Calculated properties

Calculations on CsK2OCl (P4/mbm) with DFT-r2SCAN yield an elastic constant C44 of 8.00 GPa, a Poisson's ratio (Hill average) of 0.266, a longitudinal speed of sound in a polycrystal of 3.446 km/s, a transverse speed of sound in a polycrystal of 1.945 km/s and an elastic Debye temperature of 207.4 K. Calculations on Mg4Ni5Sn6 (Cm) with DFT-PBEsol yield a density of states within about 0.4 eV of the Fermi level of 0.467 states/eV per atom. Calculations on CsVO3 (Pbcm) with DFT-PBEsol yield a volume of 19 Å³/atom. Experiment gives CsVO3 (Pbcm) a volume of 19.11 Å³/atom (diffraction). With DFT-PBEsol, we obtain for the (010) surface of InAu2SnBi (C2/m) (8.9 Å thick film) a theoretical band gap of 0.0 eV. Calculations on a thin film exposing the (010) face of WPt3Ni (thickness t ≈ 14 Å (ordered-cell indices), Pd substitution at the outermost Pt sites) with DFT-PBEsol yield a work function of 4.8 eV. Calculations on a (001) film of Ag4SnSe5 (about 8 Å thick, with Ti for the outermost Sn) with DFT-PBEsol yield a mean distance to the nearest neighbour of 2.543 Å, a height between the outermost atoms of 6.704 Å and a distance from a replaced site to the nearest atom of the rest of the film of 2.458 Å. Calculations on a neutral In-on-Ga antisite (site 1 of 2) in InGaAlSb3 (Pm) (48-atom cell, from the pure elements) with SevenNet-l3i5+D3(BJ) (machine-learned potential) yield a defect formation energy of 0.1 eV. Calculations on C15 NbCr2 (Fd-3m) with DFT-r2SCAN yield a lattice constant a of 6.913 Å. When it is measured, a = 6.99 Å. With PET-OMat-S (machine-learned potential), we obtain for Sb substituting for Sn in A15 Nb3Sn (Pm-3n) (1 in 8) a substitution energy of -0.4 eV. With DFT-PBEsol, we obtain for the (11-20) surface of Fe6Co (R-3) (5.2 Å thick film) a mean distance to the nearest neighbour of 2.372 Å, a distance between the film's outermost nuclei of 4.348 Å and a shortest distance between two atoms of 2.322 Å. Calculations on Nb7WCo16 (P-43m) with PBEsol+DMFT yield a largest lasting moment of a d shell in the paramagnet of 0.269 μB, a largest instantaneous moment of a d shell of 1.754 μB and a mass enhancement of the quasiparticles of 1.397. Calculations on NaScAsPO7 (P1) with DFT-PBEsol yield an energy of formation of -2.3 eV/atom. Calculations on Cd4ZnSTe4 (R3m) with DFT-PBEsol yield an energy of formation of -0.4 eV/atom. Calculations on a Fe_Co center in L12 VCo3 (on 1 of 24 sublattice sites) with DFT-r2SCAN (remark: doubtful: the cells may be in different spin or electronic states, so their differences needn't come from the stated change) yield a substitution energy of -1.3 eV. With DFT-HSE06, we obtain for Gd substituting for Y in YTaN2 (P63/mmc) (1 in 8) (remark: doubtful: it includes the strain energy of another functional's geometry) a substitution energy of 0.6 eV. Calculations on In substituting for Zn in Mg5ZnO6 (R32) (1 in 4) with DFT-PBEsol yield a substitution energy of 1.8 eV. With DFT (LDA), we obtain for a C_S center (2-fold site) in stibnite Sb2S3 (on 1 of 24 sublattice sites) a largest spin moment on one atom of 0.021 μB. Calculations on a neutral Si vacancy in CaAu6Si2 (P4/mmm) (36-atom cell) with optB88-vdW yield a density of states within about 0.4 eV of the Fermi level of 0.326 states/eV per atom. With PBEsol+D3(BJ), we obtain for the (110) surface of Mg2C (Fm-3m) (3.8 Å film) a work function of 3.7 eV. Calculations on a Ni_Ir center (site 2 of 2) in V3MnIr4 (Cmmm) (on 1 of 16 sublattice sites) with DFT-r2SCAN (remark: doubtful) yield a density of states within about 0.4 eV of the Fermi level of 0.719 states/eV per atom, a spin polarisation near the Fermi level of -21.92 %, a net spin moment of the cell of 1.607 μB and a largest spin moment on one atom of 3.382 μB. Calculations on the (100) surface of Pd3InSn (C2/m) (19.4 Å thick film) with DFT-PBEsol yield a work function of 4.3 eV. Calculations on the (11-20) surface of MgBeZn2Te4 (P3m1) (8.5 Å thick film) with MACE-MPA-0 (machine-learned potential) yield a surface energy of 0.2 J/m2. With DFT-PBEsol, we obtain for Ba6Sc3AlO12 (Amm2) a volume of 16 Å³/atom. Calculations on a neutral Ge_i center in HfTiGe2O8 (Cm) (36-site supercell, all Δμ = 0 relative to the elemental phases) with DFT-HSE06 yield a defect formation energy of 3.6 eV.